First-principles data

crystal, space group, functional, remark, volume [Å³ per atom], expt.
KLiMnO₂, C2/m, PBE+U, -, 14, -
Bi₄Se₃, R-3m, DFT (PBEsol), -, 30, volume 30.08 Å³/atom (diffraction)
AgCuO, Cmme, MACE-MPA-0 (machine-learned potential), doubtful: it relaxed to a cell whose proportions differ from the given one's by over 8%, 16, -
In4TeSe2S, P3m1, PBE+D3(BJ), -, 30, -